Calculated properties

compound, symmetry, system, theory, remark, result, experiment
Ag2HgSiS4, Pmn2_1, -, MACE-MPA-0 (machine-learned potential), -, heat of formation -0.3 eV atom⁻¹, -
MgWO4, I4_1/a, -, DFT (PBEsol), without LO-TO splitting, top zone-centre optical mode 880 cm^-1, "MgWO4 (wolframite, P2/c): highest zone-centre phonon 916.8 cm⁻¹ (single crystal, Raman scattering)"
FePt3Mg2, P4/mmm, -, r2SCAN meta-GGA, -, heat of formation -0.7 eV atom⁻¹, -
TiMnIrGe, F-43m, -, HSE06 hybrid DFT, -, volume 13 A^3/atom, -
La3YLu2O9, P3m1, (10-10) plane strained biaxially by -2%, HSE06 hybrid DFT, -, computed band gap 5.2 eV, -
Ba3Mg6Pt3Ag2Au, Fmm2, -, PET-OMAD-S (machine-learned potential), -, volume 24 A^3/atom, -
Ca3GeO, Imma, -, TASK, -, computed band gap 0.9 eV, "optical gap 0.8 eV (from a Tauc plot for a direct gap, at room temperature, by diffuse reflectance, on a pressed powder)"
C5FeO5, C2/c, -, DFT-LDA, -, heat of formation -0.7 eV atom⁻¹, -
Na2ZnBr2I2, P1, -, HSE06 hybrid DFT, -, K0 7 GPa, -
Li7NbO6, R3, +1% biaxial strain in the (11-20) plane, DFT-LDA, doubtful: the differences between the cells may be largely numerical noise or rounding, mh* (harmonic average over directions) 1.183 m_0, -
FeCoPt, P6_3/mmc, P = 6 GPa, DFT-LDA, doubtful, "magnetocrystalline anisotropy energy (positive for an easy axis) -3.354 meV atom⁻¹; volumetric magnetocrystalline anisotropy Kmc (positive for easy axis, negative for easy plane) -45.39 MJ/m³", -
Hf3AlP, Cmcm, -, r2SCAN meta-GGA, -, density ρ 9.997 g/cc; nearest-neighbor distance averaged over all atoms 2.556 angstrom; lattice constant a 3.560 angstrom; unit-cell edge length b 11.65 angstrom; unit-cell parameter c 9.506 angstrom; average of the 6 shortest interatomic distances from the P site 2.488 angstrom, -
SnCdZnSe3, Imm2, -, HSE06 hybrid DFT, -, computed minimum direct band gap 1.403 eV, -
SrAuGe2, Cmcm, -, DFT (PBEsol), -, heat of formation -0.6 eV atom⁻¹, -
Ti7Cr, I4/mmm, -, MACE-MPA-0 (machine-learned potential), -, heat of formation 0.1 eV atom⁻¹, -
YFeIrSi2, I-4m2, "+2% equibiaxial strain in (001), other strain components zero", optB88-vdW, -, DOS near EF (about ±0.2 eV) 0.429 states/eV per atom, -
C5H5NO3S, P21/c, -, DFT-LDA, -, computed minimum direct band gap 2.732 eV, -
CTe2, Cmce, -, rev-vdW-DF2, -, E − E(Pa-3) -18.80 meV atom⁻¹, -
Ni4Mo3WO16, C2, -, LAK, -, maximum local spin moment 1.671 μB, -
NbMnRuGa, F-43m, -, MACE-MPA-0 (machine-learned potential), -, volume 15 A^3/atom, -
MnFe3B4, C2/m, -, HSE06 hybrid DFT, doubtful: it includes the strain energy of another functional's geometry, energy relative to the Pmm2 ordering 4.125 meV atom⁻¹, -
Ir2Cu, P2/m, keeping the Co2Cu lattice, DFT (PBEsol), -, nearest-neighbor distance averaged over all atoms 2.415 angstrom; average of the 12 shortest interatomic distances from the Ir site 2.478 angstrom, -
Pb2FeTaO6, Pmm2, -, r2SCAN meta-GGA, not the ground state, net magnetization 0.5 μ_B/atom, -
WMoAs2Br2, P3m1, -, rev-vdW-DF2, -, electron effective mass m* 0.46 m_0, -